Relaxed structures from a DFT study of Nb on Mg's site in MgAl2O4 (Fd-3m)

They can include metastable forms and reference structures, such as a clean host or a free molecule. Learned potentials proposed many of the starting structures, and made any amorphous part.

A periodic cell (Al24Mg11NbO48, charge +3), relaxed in r2SCAN with forces of up to 0.24 eV/Å left:
84
Lattice="-8.0847 -4.0424 4.0424 -4.0424 4.0424 8.0847 -4.0424 8.0847 -4.0424" pbc="T T T"
Al -4.039 5.949 -2.019
O -5.915 6.194 -1.934
O -10.047 3.972 -0.054
O -4.12 6.205 -0.149
O -5.917 7.99 -0.144
Al -2.114 2.012 -0.002
Al -7.983 4.045 -0.005
Al -6.038 6.074 -0.017
O -3.953 1.898 0.119
O -6.137 4.172 0.098
O -7.975 5.957 0.101
Mg -7.079 1.009 1.018
Nb -11.117 5.054 1.007
Mg -7.073 9.094 1.002
O -3.952 0.114 1.903
O -10.217 1.898 1.907
O -2.109 1.894 1.898
O -7.985 4.175 1.889
O -6.135 5.963 1.884
Al -2.113 -0.004 2.016
Al -4.058 2.025 2.025
Al -6.036 4.041 2.019
Al -7.983 6.069 2.011
O -5.965 2.14 2.128
O -4.139 3.926 2.113
O -12.179 3.977 2.077
O -10.044 6.13 2.072
O -8.22 7.947 2.112
O -8.18 -0.148 2.157
Mg -5.055 -0.992 3.011
Mg -9.083 3.038 3.04
Mg -5.031 7.053 3.029
O -9.965 -0.148 3.942
O -4.151 2.129 3.93
O -5.945 3.952 3.919
O -8.229 6.147 3.894
O -10.011 7.946 3.902
O -8.143 -1.961 3.98
Al -8.085 0.101 4.037
Al -6.058 2.048 4.029
Al -4.044 4.034 4.016
Al -8.091 8.052 4.031
Al -12.127 4.046 4.139
O -10.233 4.176 4.139
O -12.02 5.958 4.148
Al -10.11 6.07 4.144
O -6.185 0.101 4.157
O -7.97 1.943 4.152
O -6.175 8.138 4.157
O -7.966 9.982 4.158
Mg -11.104 1.009 5.044
Mg -7.073 5.051 5.05
Mg -11.121 9.094 5.05
O -7.964 0.1 5.938
O -6.182 1.941 5.941
O -7.966 8.137 5.947
O -12.024 4.171 5.985
O -3.918 4.154 5.968
O -10.239 5.962 5.99
Al -6.065 0.101 6.057
Al -8.093 2.048 6.063
Al -10.103 4.041 6.087
Al -12.14 6.073 6.086
Al -6.05 8.046 6.072
O -9.994 2.14 6.157
O -8.203 3.953 6.178
O -5.918 6.14 6.204
O -14.057 6.193 6.207
O -12.267 7.99 6.205
Mg -9.111 -0.992 7.068
Mg -5.063 3.021 7.059
Mg -9.093 7.053 7.093
O -8.193 2.129 7.971
O -10.009 3.925 7.984
O -12.272 6.205 8.003
Al -10.098 2.025 8.063
Al -8.105 4.035 8.079
Al -14.143 5.951 8.085
O -10.219 0.115 8.17
O -12.004 1.898 8.169
O -6.154 4.154 8.205
Al -10.107 -0.005 10.008
O -10.225 1.893 10.014
Al -12.124 2.012 10.008

A periodic cell (Al24Mg11NbO48, charge +1, atomic moments summing to 1.7 μB), relaxed in r2SCAN with forces of up to 0.23 eV/Å left:
84
Lattice="-8.0847 -4.0424 4.0424 -4.0424 4.0424 8.0847 -4.0424 8.0847 -4.0424" pbc="T T T"
Al -4.054 6.019 -2.011
O -5.962 6.165 -1.908
O -9.95 3.888 -0.157
O -4.154 6.165 -0.105
O -5.961 7.968 -0.104
Al -2.068 2.033 -0.016
Al -8.036 4.028 -0.014
Al -6.062 6.059 0
O -3.942 1.908 0.109
O -6.161 4.149 0.11
O -7.985 5.946 0.114
Mg -7.064 1.009 1.005
Nb -11.12 5.053 1.003
Mg -7.075 9.096 1.007
O -3.939 0.113 1.904
O -10.221 1.924 1.902
O -2.118 1.904 1.902
O -7.982 4.156 1.904
O -6.162 5.949 1.909
Al -2.066 -0.012 2.03
Al -4.045 2.023 2.02
Al -6.056 4.036 2.022
Al -8.037 6.072 2.032
O -8.199 -0.101 2.118
O -5.955 2.129 2.131
O -4.148 3.926 2.129
O -8.187 7.981 2.134
O -12.28 3.888 2.173
O -9.951 6.214 2.171
Mg -5.044 -1.003 3.019
Mg -9.085 3.024 3.037
Mg -5.049 7.071 3.029
O -8.24 -1.865 3.883
O -10.004 -0.1 3.923
O -4.151 2.128 3.931
O -5.95 3.932 3.93
O -8.186 6.175 3.937
O -9.989 7.981 3.936
Al -8.096 0.046 4.027
Al -6.059 2.023 4.036
Al -4.044 4.038 4.035
Al -8.081 8.084 4.041
Al -12.136 4.027 4.086
O -10.219 4.156 4.139
O -12.009 5.945 4.137
Al -10.091 6.072 4.085
O -6.172 8.185 4.149
O -6.177 0.095 4.155
O -7.969 1.918 4.153
O -7.968 10.009 4.155
Mg -11.116 9.095 5.048
Mg -11.118 1.008 5.059
Mg -7.072 5.046 5.05
O -7.968 0.095 5.945
O -6.176 1.916 5.946
O -12.012 4.149 5.961
O -3.926 4.157 5.962
O -10.213 5.949 5.96
O -7.974 8.185 5.95
Al -6.052 0.043 6.071
Al -8.086 2.023 6.063
Al -10.1 4.036 6.065
Al -12.122 6.059 6.061
Al -6.064 8.085 6.059
O -9.991 2.129 6.168
O -8.192 3.932 6.172
O -14.03 6.165 6.161
O -5.96 6.177 6.163
O -12.227 7.968 6.162
Mg -9.104 -1.003 7.079
Mg -5.062 3.025 7.061
Mg -9.094 7.071 7.073
O -8.192 2.129 7.971
O -9.994 3.926 7.974
O -12.227 6.165 7.968
Al -10.102 2.023 8.077
Al -8.088 4.039 8.077
Al -14.134 6.018 8.07
O -10.218 0.113 8.184
O -12.014 1.908 8.181
O -6.161 4.157 8.197
O -10.221 1.905 10.005
Al -10.093 -0.011 10.058
Al -12.139 2.033 10.054

A periodic cell (Al24Mg11NbO48, charge -1, atomic moments summing to 2.7 μB), relaxed in r2SCAN with forces of up to 0.11 eV/Å left:
84
Lattice="-8.0847 -4.0424 4.0424 -4.0424 4.0424 8.0847 -4.0424 8.0847 -4.0424" pbc="T T T"
Al -4.039 6.073 -2.012
Al -6.078 8.061 -2.005
O -5.963 6.148 -1.891
O -10.002 3.82 -0.254
O -4.145 6.152 -0.078
O -5.957 7.965 -0.082
Al -2.059 1.998 -0.025
Al -8.091 4.049 -0.023
Al -6.04 6.058 0.005
O -3.956 1.885 0.108
O -6.169 4.138 0.113
O -7.903 5.958 0.12
Mg -7.069 1.004 1
Nb -10.91 5.281 1.005
Mg -7.087 9.097 0.976
O -3.975 0.064 1.935
O -10.209 1.895 1.904
O -2.176 1.885 1.902
O -7.982 4.17 1.903
O -6.153 5.944 1.929
Al -4.065 1.985 2.02
Al -6.067 4.034 2.004
O -8.195 -0.111 2.102
O -5.968 2.134 2.115
O -4.162 3.911 2.107
Al -8.031 6.099 2.051
O -12.303 3.865 2.193
O -8.162 8.018 2.151
O -9.874 6.299 2.361
Mg -9.135 3.063 3.005
Mg -5.053 7.082 3.027
Mg -5.149 -1.103 3.113
O -8.32 -1.938 3.784
O -10.006 -0.116 3.927
O -4.168 2.13 3.914
O -5.961 3.931 3.909
Al -8.083 -0.01 4.022
Al -6.082 2.046 4.032
Al -12.12 4.046 4.041
Al -4.038 4.021 4.002
O -8.139 6.209 3.993
O -9.97 8.043 3.996
O -7.998 1.937 4.138
Al -10.074 6.102 4.143
Al -8.075 8.104 4.065
O -6.163 8.201 4.149
O -6.174 0.194 4.153
O -10.199 4.167 4.189
O -11.991 5.959 4.193
O -7.966 9.992 4.157
Mg -11.109 0.992 5.059
Mg -7.077 5.021 5.051
Mg -11.135 9.124 5.067
O -7.963 0.14 5.942
O -3.94 4.127 5.891
Al -8.088 2.034 6.048
O -6.171 1.958 5.964
O -12.005 4.144 5.964
O -10.204 5.955 5.998
O -7.965 8.209 5.972
Al -6.038 0.067 6.096
Al -10.109 4.033 6.073
O -14.019 6.121 6.12
Al -12.13 6.053 6.069
O -6.002 6.183 6.12
Al -6.064 8.082 6.06
O -9.998 2.125 6.163
O -8.204 3.929 6.18
O -12.222 7.965 6.152
Mg -9.037 -1.085 7.009
Mg -5.02 3.063 7.102
Mg -9.08 7.087 7.084
O -8.205 2.118 7.956
O -10.007 3.913 7.967
O -12.226 6.164 7.968
O -10.203 0.065 8.131
O -12.024 1.887 8.149
Al -10.105 1.992 8.052
Al -8.104 4.013 8.103
Al -14.148 6.042 8.059
O -6.21 4.126 8.199
O -10.225 1.879 9.912
Al -10.102 -0.038 10.037
Al -12.149 2.003 10.044

A periodic cell (Al24Mg11NbO48, charge -3), relaxed in r2SCAN with forces of up to 0.22 eV/Å left:
84
Lattice="-8.0847 -4.0424 4.0424 -4.0424 4.0424 8.0847 -4.0424 8.0847 -4.0424" pbc="T T T"
Al -4.036 6.098 -2.016
O -5.983 6.12 -1.863
O -9.949 3.884 -0.19
O -4.159 6.172 -0.084
O -5.984 7.955 -0.069
Al -8.113 4.067 -0.019
Al -6.071 6.064 0.011
O -3.981 1.89 0.13
Al -1.904 1.974 0.131
O -6.188 4.157 0.118
O -7.965 5.974 0.127
Nb -11.279 5.694 0.838
Mg -7.067 1.009 1.002
Mg -7.105 9.157 0.958
O -10.199 1.929 1.917
O -7.984 4.191 1.917
O -6.163 5.974 1.924
O -4.143 0.047 1.979
O -2.332 1.796 2.018
Al -4.139 1.958 2.023
Al -6.081 4.059 2.018
Al -8.047 6.114 2.035
O -8.191 -0.074 2.094
Al -2.126 -0.06 2.066
Al -10.061 0.002 2.055
O -6.017 2.169 2.132
O -4.193 3.937 2.071
O -12.306 3.885 2.167
O -9.906 6.297 2.212
O -8.118 8.04 2.19
Mg -9.088 3.05 3.029
Mg -5.026 7.096 3.042
Mg -5.323 -1.118 3.121
O -8.485 -3.074 3.628
O -10.018 -0.07 3.925
O -4.182 2.166 3.878
O -5.959 3.988 3.905
Al -3.972 4.032 3.944
Al -12.136 4.067 4.004
O -8.151 6.206 3.966
O -9.928 8.04 3.998
Al -8.016 -0.043 4.107
Al -6.042 2.111 4.087
O -10.2 4.192 4.133
Al -10.082 6.114 4.07
Al -8.033 8.121 4.083
O -7.943 1.952 4.174
O -11.99 5.974 4.152
O -6.143 8.216 4.165
O -7.952 10.011 4.165
O -5.996 0.304 4.301
Mg -11.159 9.156 5.012
Mg -11.115 1.009 5.051
Mg -7.021 5.091 5.096
O -3.79 3.977 5.724
O -11.998 4.157 5.929
O -6.102 2.117 6.016
Al -10.098 4.06 6.036
O -10.192 5.975 5.954
Al -12.106 6.065 6.047
O -7.951 8.217 5.975
Al -5.967 0.214 6.149
O -7.818 0.303 6.118
Al -8.03 2.113 6.074
O -9.983 2.17 6.1
O -13.98 6.119 6.135
O -12.186 7.956 6.133
O -8.212 3.989 6.158
O -5.921 6.216 6.196
Mg -8.997 -1.118 6.795
Mg -9.074 7.097 7.091
Mg -4.958 3.236 7.159
O -8.237 2.166 7.935
O -10.045 3.938 7.923
O -10.137 0.048 7.974
Al -10.094 1.958 7.978
O -12.2 6.172 7.958
O -11.986 1.888 8.133
Al -8.173 4.032 8.146
Al -14.133 6.097 8.08
O -6.392 3.981 8.327
O -10.101 1.797 9.785
Al -10.053 -0.06 9.991
Al -11.987 1.98 10.214

A periodic cell (Al24Mg11NbO48, charge -3, atomic moments summing to 1.4 μB), relaxed in r2SCAN with forces of up to 0.22 eV/Å left:
84
Lattice="-8.0847 -4.0424 4.0424 -4.0424 4.0424 8.0847 -4.0424 8.0847 -4.0424" pbc="T T T"
Al -4.037 6.099 -2.004
Al -6.162 8.032 -1.949
O -5.979 6.13 -1.847
O -9.968 3.881 -0.186
O -4.148 6.171 -0.07
Al -8.111 4.074 -0.014
Al -6.066 6.066 0.024
O -5.98 7.957 -0.044
O -3.967 1.88 0.134
O -6.187 4.159 0.114
O -7.962 5.978 0.128
Al -1.859 1.953 0.167
Nb -11.249 5.541 0.821
Mg -7.081 0.997 1.016
Mg -7.109 9.183 0.961
O -10.185 1.922 1.93
O -7.995 4.195 1.913
O -6.172 5.969 1.926
O -4.134 0.036 1.979
Al -4.143 1.95 2.011
Al -6.084 4.057 2.009
Al -8.064 6.126 2.038
O -8.165 -0.153 2.108
Al -10.067 -0.003 2.054
O -2.335 1.799 2.053
O -6.023 2.17 2.117
O -4.188 3.935 2.053
O -12.311 3.886 2.192
O -9.899 6.321 2.243
O -8.111 8.059 2.192
Mg -9.086 3.054 3.04
Mg -5.049 7.099 3.031
Mg -5.305 -1.091 3.153
O -4.188 2.152 3.848
O -9.99 -0.123 3.929
O -5.958 3.985 3.889
Al -3.953 3.997 3.907
Al -12.13 4.07 4.027
O -8.155 6.219 3.967
O -9.924 8.059 4.012
Al -6.047 2.126 4.089
O -10.196 4.192 4.15
Al -10.083 6.125 4.07
Al -8.038 8.134 4.086
Al -7.97 -0.074 4.174
O -7.945 1.961 4.181
O -11.986 5.976 4.176
O -6.139 8.243 4.157
O -7.95 10.036 4.176
O -5.989 0.339 4.288
Mg -11.085 0.996 5.042
Mg -11.144 9.159 5.03
Mg -7.061 5.065 5.06
O -3.782 3.883 5.67
O -11.993 4.158 5.949
O -6.107 2.122 6.025
O -10.189 5.98 5.967
O -7.955 8.238 5.982
Al -5.967 0.19 6.146
O -7.821 0.316 6.118
Al -8.026 2.116 6.086
O -9.98 2.168 6.118
Al -10.099 4.06 6.052
O -13.966 6.12 6.141
Al -12.1 6.071 6.059
O -5.988 6.255 6.054
O -12.205 7.977 6.146
O -8.211 3.985 6.181
Mg -8.955 -1.14 6.788
Mg -4.948 3.264 7.144
Mg -9.057 7.094 7.098
O -10.045 3.931 7.942
O -10.11 0.069 7.983
Al -10.086 1.968 8.003
O -8.237 2.171 7.97
O -12.202 6.182 7.971
O -12 1.871 8.109
Al -14.133 6.091 8.08
Al -8.151 4.035 8.153
O -6.35 4.002 8.35
O -10.207 1.816 9.855
Al -10.069 -0.066 9.983
Al -12.121 1.969 10.022
O -12.562 1.088 11.504

A periodic cell (Al24Mg11NbO48, charge -3, atomic moments summing to 2.7 μB), relaxed in r2SCAN with forces of up to 0.12 eV/Å left:
84
Lattice="-8.0847 -4.0424 4.0424 -4.0424 4.0424 8.0847 -4.0424 8.0847 -4.0424" pbc="T T T"
Al -4.036 6.107 -2.007
Al -6.157 8.032 -1.973
O -5.974 6.133 -1.841
O -9.932 3.895 -0.189
O -4.143 6.184 -0.07
O -5.977 7.98 -0.062
Al -2.017 1.948 0.012
Al -8.092 4.077 -0.008
Al -6.057 6.077 0.026
O -3.974 1.873 0.108
O -6.168 4.164 0.118
O -7.946 5.978 0.134
Nb -11.291 5.489 0.832
Mg -7.08 1.001 1.033
Mg -7.096 9.179 0.986
O -2.256 1.826 1.933
O -10.182 1.933 1.935
O -7.963 4.19 1.922
O -6.155 5.974 1.93
Al -10.074 0.02 2.046
O -4.117 0.063 1.994
Al -4.108 1.964 2.008
Al -6.066 4.057 2.011
Al -8.054 6.121 2.049
O -8.177 -0.15 2.117
O -5.996 2.169 2.118
O -4.167 3.93 2.06
Al -10.028 8.214 2.09
O -12.309 3.894 2.189
O -8.106 8.059 2.192
O -9.857 6.308 2.262
Mg -9.084 3.07 3.033
Mg -5.045 7.105 3.047
Mg -5.283 -1.103 3.16
O -4.148 2.144 3.842
O -10.006 -0.15 3.935
O -5.935 3.974 3.897
Al -3.951 3.996 3.933
Al -12.126 4.077 4.028
O -8.134 6.227 3.983
O -9.924 8.057 4.013
Al -6.034 2.113 4.086
Al -10.068 6.121 4.064
Al -8.036 8.141 4.08
Al -7.956 -0.079 4.172
O -7.948 1.957 4.173
O -10.194 4.191 4.156
O -11.982 5.979 4.175
O -6.134 8.261 4.157
O -7.942 10.046 4.176
O -6.001 0.323 4.268
Mg -11.084 1.001 5.037
Mg -11.132 9.171 5.023
Mg -7.066 5.046 5.05
O -3.767 3.887 5.701
O -6.107 2.099 6.011
O -11.997 4.161 5.951
O -10.187 5.975 5.965
O -6.053 6.285 6.043
Al -14.097 8.028 5.964
O -7.96 8.259 5.982
O -7.849 0.329 6.126
Al -8.028 2.116 6.085
O -9.995 2.169 6.124
Al -10.105 4.057 6.053
O -13.953 6.127 6.148
Al -12.091 6.077 6.062
O -12.183 7.981 6.142
O -8.218 3.977 6.184
Mg -8.953 -1.103 6.835
Mg -4.963 3.248 7.147
Mg -9.067 7.106 7.076
O -4.626 5.128 7.457
O -10.118 0.068 7.996
Al -10.104 1.965 8.011
O -8.265 2.155 7.977
O -10.056 3.93 7.951
O -12.186 6.186 7.977
O -12.011 1.869 8.138
Al -14.123 6.107 8.082
Al -8.179 4.006 8.162
O -6.401 3.929 8.343
O -10.202 1.824 9.865
Al -12.125 1.966 10.069

A periodic cell (Al24Mg11NbO48, charge -2, atomic moments summing to 2.1 μB), relaxed in r2SCAN:
84
Lattice="-8.0847 -4.0424 4.0424 -4.0424 4.0424 8.0847 -4.0424 8.0847 -4.0424" pbc="T T T"
Al -4.033 6.074 -2.003
O -5.976 6.126 -1.866
O -9.966 3.877 -0.182
O -4.143 6.165 -0.085
O -5.973 7.966 -0.085
Al -2.078 1.897 -0.018
Al -8.105 4.061 -0.01
Al -6.063 6.062 0.01
O -4 1.867 0.104
O -6.187 4.152 0.11
O -7.957 5.971 0.127
Nb -11.209 5.464 0.92
Mg -7.103 0.972 1.048
Mg -7.094 9.146 0.973
O -2.235 1.823 1.903
O -7.986 4.183 1.916
O -6.162 5.96 1.916
Al -2.117 -0.061 2.049
O -4.092 0.059 1.981
O -10.172 1.892 1.95
Al -4.105 1.965 2.006
Al -6.076 4.041 2
Al -8.047 6.117 2.04
Al -10.059 -0.029 2.063
O -6 2.148 2.122
O -4.171 3.917 2.051
Al -10.01 8.263 2.113
O -8.154 -0.223 2.171
O -12.305 3.877 2.155
O -9.876 6.327 2.245
O -8.104 8.049 2.2
Mg -9.077 3.043 3.046
Mg -5.049 7.088 3.025
Mg -5.259 -1.096 3.142
O -8.564 -2.858 3.555
O -4.14 2.149 3.854
O -5.945 3.963 3.885
Al -3.973 4.002 3.923
O -9.953 -0.222 3.967
Al -12.134 4.062 4.018
O -8.154 6.208 3.968
O -9.923 8.048 4.019
Al -6.033 2.103 4.082
O -10.207 4.184 4.136
Al -10.082 6.118 4.076
Al -8.032 8.117 4.091
Al -7.934 -0.084 4.189
O -7.944 1.932 4.179
O -11.996 5.971 4.168
O -6.126 8.219 4.178
O -7.939 10.024 4.184
O -5.995 0.306 4.277
Mg -11.075 0.973 5.019
Mg -7.089 5.021 5.033
Mg -11.15 9.145 5.028
O -3.832 3.975 5.722
O -12.013 4.152 5.935
O -6.102 2.1 6.02
Al -10.123 4.041 6.047
O -10.206 5.96 5.96
O -7.944 8.219 5.997
O -7.845 0.308 6.129
O -10 2.148 6.122
Al -8.04 2.104 6.089
O -13.988 6.126 6.147
Al -12.113 6.062 6.06
O -6.04 6.2 6.08
O -12.207 7.967 6.15
O -8.237 3.964 6.177
Mg -8.98 -1.096 6.863
Mg -9.097 7.088 7.074
Mg -4.953 3.259 7.168
O -10.141 0.06 8.03
Al -10.115 1.965 8.018
O -8.267 2.15 7.982
O -10.071 3.917 7.951
O -12.206 6.165 7.98
O -12.018 1.867 8.123
Al -8.199 4.003 8.149
Al -14.125 6.075 8.09
O -6.399 3.977 8.289
O -10.22 1.823 9.888
Al -10.074 -0.061 10.008
Al -12.142 1.898 10.041

A periodic cell (Al24Mg11NbO48, atomic moments summing to 2.2 μB), relaxed in r2SCAN with forces of up to 0.33 eV/Å left:
84
Lattice="-8.0847 -4.0424 4.0424 -4.0424 4.0424 8.0847 -4.0424 8.0847 -4.0424" pbc="T T T"
Al -4.039 6.034 -2.01
Al -6.061 8.076 -2.01
O -5.952 6.168 -1.909
O -9.903 3.848 -0.093
O -4.163 6.146 -0.08
O -5.948 7.972 -0.099
Al -2.111 2.06 -0.041
Al -8.043 4.021 0.008
Al -6.054 6.057 0.006
O -3.962 1.903 0.115
O -6.151 4.141 0.116
O -7.949 5.941 0.12
Nb -11.274 5.203 0.848
Mg -7.043 1.018 0.999
Mg -7.066 9.089 1.016
O -3.933 0.096 1.922
O -10.219 1.898 1.903
O -2.133 1.91 1.894
O -7.938 4.14 1.92
O -6.157 5.944 1.92
Al -4.043 2.005 2.035
Al -6.044 4.033 2.027
Al -8.051 6.051 2.038
Al -10.102 8.079 2.02
O -8.219 -0.063 2.072
O -5.941 2.123 2.142
O -4.14 3.914 2.138
O -8.192 7.969 2.123
O -12.216 3.849 2.219
O -9.912 6.144 2.21
Mg -9.121 3.055 3.002
Mg -5.054 7.075 3.028
Mg -5.054 -1.034 3.053
O -8.356 -1.748 3.767
O -10.051 -0.062 3.903
O -4.144 2.12 3.94
O -5.934 3.926 3.938
O -10 7.969 3.93
Al -8.128 0.097 3.994
Al -6.055 2.026 4.049
Al -4.025 4.025 4.038
O -8.168 6.18 3.955
Al -8.089 8.081 4.034
O -6.195 0.114 4.143
O -7.979 1.952 4.144
Al -12.114 4.021 4.079
Al -10.085 6.05 4.071
O -6.179 8.189 4.133
O -7.973 9.982 4.149
O -10.202 4.14 4.184
O -12.003 5.941 4.173
Mg -7.083 5.024 5.04
Mg -11.124 1.018 5.08
Mg -11.106 9.089 5.056
O -7.98 0.115 5.928
O -3.928 4.17 5.949
O -7.989 8.19 5.943
O -6.167 1.912 5.956
O -12.006 4.141 5.971
O -10.202 5.944 5.965
Al -6.085 8.094 6.037
Al -8.073 2.026 6.068
Al -10.095 4.033 6.079
Al -12.116 6.057 6.068
O -6.003 6.193 6.12
Al -14.132 8.076 6.061
O -9.98 2.123 6.182
O -8.185 3.925 6.189
O -14.031 6.168 6.17
O -12.221 7.972 6.174
Mg -9.069 -1.034 7.067
Mg -5.04 3.039 7.083
Mg -9.094 7.075 7.068
O -8.182 2.121 7.979
O -9.984 3.914 7.983
O -12.203 6.146 7.959
Al -10.087 2.004 8.08
Al -8.084 4.026 8.098
Al -14.132 6.034 8.083
O -10.201 0.096 8.19
O -12.007 1.903 8.161
O -6.173 4.17 8.194
O -10.229 1.909 9.99
Al -12.163 2.06 10.013

A periodic cell (Al24Mg11NbO48, charge +2, atomic moments summing to 0.9 μB), relaxed in r2SCAN with forces of up to 0.13 eV/Å left:
84
Lattice="-8.0847 -4.0424 4.0424 -4.0424 4.0424 8.0847 -4.0424 8.0847 -4.0424" pbc="T T T"
Al -4.046 5.982 -2.018
O -5.937 6.177 -1.924
O -10.009 3.923 -0.095
O -4.137 6.182 -0.13
O -5.933 7.979 -0.131
Al -2.082 2.025 -0.003
Al -8.02 4.034 -0.005
Al -6.051 6.064 -0.012
O -3.942 1.905 0.115
O -6.155 4.159 0.104
O -7.983 5.95 0.105
Mg -7.071 1.01 1.012
Nb -11.119 5.052 1.004
Mg -7.071 9.092 1.001
O -3.939 0.116 1.903
O -10.219 1.907 1.904
O -2.109 1.899 1.902
O -7.988 4.166 1.896
O -6.152 5.957 1.893
Al -2.079 -0.009 2.017
Al -4.048 2.026 2.024
Al -6.048 4.04 2.021
Al -8.019 6.071 2.015
O -8.188 -0.123 2.141
O -5.958 2.136 2.13
O -12.217 3.923 2.114
O -4.144 3.928 2.123
O -10.013 6.177 2.11
O -8.205 7.963 2.119
Mg -5.047 -0.993 3.014
Mg -9.084 3.028 3.039
Mg -5.039 7.059 3.027
O -8.178 -1.905 3.944
O -9.982 -0.123 3.935
O -4.149 2.131 3.931
O -5.948 3.945 3.925
O -8.214 6.158 3.908
O -10.003 7.963 3.917
Al -8.089 0.073 4.034
Al -6.057 2.037 4.032
Al -4.045 4.039 4.03
Al -8.089 8.065 4.033
Al -12.127 4.034 4.103
O -10.226 4.166 4.135
O -12.017 5.95 4.14
Al -10.107 6.071 4.103
O -6.18 0.103 4.155
O -7.968 1.931 4.155
O -6.176 8.157 4.153
O -7.968 9.99 4.155
Mg -11.11 1.01 5.051
Mg -7.072 5.054 5.05
Mg -11.122 9.092 5.051
O -7.967 0.102 5.943
O -6.18 1.928 5.943
O -7.97 8.157 5.947
O -12.018 4.159 5.968
O -3.922 4.158 5.97
O -10.229 5.957 5.97
Al -6.06 0.07 6.063
Al -8.09 2.037 6.065
Al -10.101 4.04 6.075
Al -12.134 6.064 6.072
Al -6.056 8.064 6.067
O -9.993 2.136 6.164
O -8.197 3.945 6.175
O -14.047 6.177 6.185
O -5.932 6.156 6.19
O -12.254 7.979 6.189
Mg -9.108 -0.993 7.076
Mg -5.062 3.02 7.06
Mg -9.095 7.059 7.083
O -8.191 2.131 7.973
O -9.999 3.928 7.979
O -12.253 6.182 7.986
Al -10.099 2.026 8.074
Al -8.093 4.039 8.078
Al -14.14 5.982 8.077
O -10.219 0.116 8.184
O -12.008 1.906 8.18
O -6.152 4.158 8.2
Al -10.105 -0.009 10.044
O -10.221 1.899 10.014
Al -12.125 2.025 10.04

A periodic cell (Al24Mg11NbO48, atomic moments summing to 2.2 μB), relaxed in r2SCAN with forces of up to 0.41 eV/Å left:
84
Lattice="-8.0847 -4.0424 4.0424 -4.0424 4.0424 8.0847 -4.0424 8.0847 -4.0424" pbc="T T T"
Al -4.052 6.083 -2.028
O -5.968 6.167 -1.912
O -9.945 3.822 -0.182
O -4.158 6.173 -0.103
O -5.968 7.981 -0.099
Al -2.103 2.037 -0.011
Al -8.039 4.038 -0.03
Al -6.05 6.075 -0.008
O -3.975 1.911 0.113
O -6.161 4.149 0.111
O -7.922 5.958 0.109
Nb -10.943 5.239 0.823
Mg -7.066 1.016 1.004
Mg -7.09 9.108 0.986
O -3.98 0.095 1.93
O -10.22 1.917 1.891
O -2.171 1.913 1.906
O -8.001 4.178 1.891
O -6.162 5.954 1.917
Al -2.049 -0.003 2.028
Al -4.075 2.011 2.029
Al -6.068 4.051 2.013
Al -8.041 6.098 2.026
O -8.21 -0.09 2.111
O -5.98 2.152 2.131
O -4.168 3.932 2.125
O -8.19 8.005 2.129
O -12.298 3.902 2.165
O -9.946 6.253 2.244
Mg -9.124 3.056 3.014
Mg -5.054 7.09 3.013
Mg -5.131 -1.065 3.091
O -8.338 -1.846 3.868
O -10.033 -0.082 3.916
O -4.174 2.152 3.934
O -5.969 3.952 3.926
O -8.178 6.203 3.945
O -9.992 8.018 3.946
Al -8.115 0.066 4.017
Al -6.084 2.06 4.04
Al -4.056 4.047 4.025
Al -12.137 4.054 4.027
Al -8.092 8.105 4.045
Al -10.096 6.095 4.088
O -6.175 8.194 4.14
O -7.97 10.004 4.14
O -6.195 0.192 4.151
O -8.005 1.952 4.151
O -10.22 4.176 4.154
O -12.01 5.97 4.15
Mg -11.131 9.124 5.045
Mg -11.138 1.016 5.056
Mg -7.091 5.055 5.052
O -7.975 0.109 5.933
O -12.016 4.16 5.942
O -7.983 8.209 5.947
O -6.192 1.955 5.961
O -3.932 4.171 5.957
O -10.218 5.967 5.958
Al -12.132 6.063 6.05
Al -6.054 0.072 6.073
Al -8.1 2.045 6.057
Al -10.115 4.049 6.057
O -14.033 6.161 6.136
O -12.229 7.981 6.149
Al -6.086 8.101 6.055
O -10.007 2.135 6.158
O -8.213 3.947 6.175
O -5.988 6.196 6.151
Mg -9.1 -1.024 7.05
Mg -5.059 3.058 7.091
Mg -9.097 7.09 7.065
O -8.214 2.131 7.955
O -10.016 3.931 7.959
O -12.217 6.16 7.952
Al -10.121 2.022 8.052
Al -8.114 4.036 8.097
Al -14.138 6.02 8.058
O -10.231 0.101 8.157
O -12.039 1.909 8.163
O -6.212 4.162 8.195
O -10.231 1.91 9.921
Al -10.093 -0.009 10.041
Al -12.153 2.046 10.047
